DFT results

| compound | symmetry | case | method | remark | electron affinity [eV] | experiment |
|---|---|---|---|---|---|---|
| wurtzite AlP | P63mc | (10-10) surface, 10.0 Å film | PBE+D3(BJ) | - | 3.88 | - |
| HfO2 | Pca21 | (100) surface, 10.4 Å film | PBEsol | - | 3.08 | HfO2 (phase not stated): electron affinity 2.7 eV |
| monoclinic BiScSb2Se3Te3 | Pm, No. 6 | 2D slab, 2-layer | HSE06 | doubtful | 5.10 | - |
| tetragonal ZnCd2S2Se | I-4m2, No. 119 | (100) face, 4.1 Å thin film | PBEsol | - | 3.69 | - |
| monoclinic GaIn4As2Sb3 | Cm, No. 8 | (010) face, 6.7 Å thin film | HSE06 | - | 4.26 | - |
| monoclinic gallium monotelluride | C2/m, No. 12 | 2D slab, 2-layer | HSE06@PBE | - | 3.42 | - |
| orthorhombic germanium(II) telluride | Ibam, No. 72 | 2D slab, 2-layer | rev-vdW-DF2 | - | 4.79 | GeTe (R3m): electron affinity 4.2 eV (2e+20 carriers per cm³, from Al-Al2O3-GeTe junction, tunnelling) |
| ZnMgO2 | - | (010) slab, ~11 Å thick ({10-10} of the parent hexagonal lattice) | MS2 | - | 3.36 | - |
| pyrite-type PtP2 | Pa-3 | (001) surface, 11.4 Å film | SCAN | - | 5.24 | - |
| chalcopyrite-type zinc tin antimonide | - | (110) face, 4.4 Å thin film | r²SCAN | - | 4.31 | - |
| SbP | Aem2 | sheet, 2 layers | PBE+D3(BJ) | doubtful | 3.75 | - |
| monoclinic Mg4SeTe3 | Cm, No. 8 | (010) face, 11.3 Å thin film | LDA | - | 3.58 | - |
| orthorhombic GeSnO4 | Cmmm, No. 65 | (100) face, 13.1 Å thin film | HSE06@PBE | - | 7.22 | - |
| orthorhombic zirconium(IV) oxide | Pnma, No. 62 | (010) face, 5.1 Å thin film | PBEsol | - | 2.20 | ZrO2 (phase not stated): electron affinity 2.4 eV |
| trigonal Y3C2Br | P-3m1, No. 164 | (11-20) face, 7.2 Å thin film | HSE06@PBE | - | 1.85 | - |
| rhombohedral lithium aluminum disulfide | R3m, No. 160 | (11-20) face, 5.7 Å thin film | HSE06@PBE | - | 3.77 | - |
| HfTiGe2Te8 | Cm | sheet, 2 layers | r2SCAN+rVV10 | - | 4.34 | - |
| rhombohedral HgZnSeTe | R3m, No. 160 | (11-20) face, 8.6 Å thin film | r²SCAN | - | 4.06 | - |
| NaCl-type sodium bromide | - | (110) face, 8.4 Å thin film | r²SCAN | - | 1.86 | NaBr (Fm-3m): electron affinity 0.4 eV (experimental parameter quoted from the review by Poole et al.) |
| GaNbO4 | Cmmm | (010) surface, 6.7 Å film | RPBE | - | 4.13 | - |
| rhombohedral CdPbTe2 | R-3m, No. 166 | (10-10) face, 6.5 Å thin film | r²SCAN | - | 4.02 | - |
| monoclinic AlGaB2N4 | Cm, No. 8 | (010) face, 5.7 Å thin film | PBE0@PBE | - | 2.15 | - |
| rhombohedral LaAlO3 | R-3c | (11-20) surface, 8.0 Å film | r2SCAN+D4 | - | 2.06 | - |
| hexagonal GaInSSe | P63mc, No. 186 | 2D slab, 1-layer-thick film | LDA | doubtful | 4.11 | - |
| rhombohedral Al3In2Sb5 | R3m, No. 160 | (11-20) face, 6.7 Å thin film | PBEsol | - | 4.76 | - |
| trigonal Ga3P2Sb | P3m1, No. 156 | (11-20) face, 6.0 Å thin film | PBEsol | - | 4.91 | - |
| rhombohedral Pb2SSe | R-3m, No. 166 | (11-20) face, 10.8 Å thin film | PBE | - | 4.30 | - |
| monoclinic MoWSSe3 | Cm, No. 8 | 2D slab, 2-layer | HSE06@PBE | - | 3.70 | - |
| orthorhombic HfNF | Pmn21, No. 31 | (100) face, 6.6 Å thin film | optB88-vdW | - | 2.79 | - |
| rock-salt PbSe | Fm-3m | (110) surface, 8.6 Å film | PBEsol | - | 3.66 | PbSe (Fm-3m): electron affinity 4.2 eV |
| monoclinic yttrium orthoniobate | - | (010) face, 16.6 Å thin film | PBE0@PBE | - | 2.63 | - |
| cinnabar mercury(II) telluride | - | (10-10) face, 6.9 Å thin film | PBE | - | 4.12 | HgTe (F-43m): electron affinity 5.5 eV |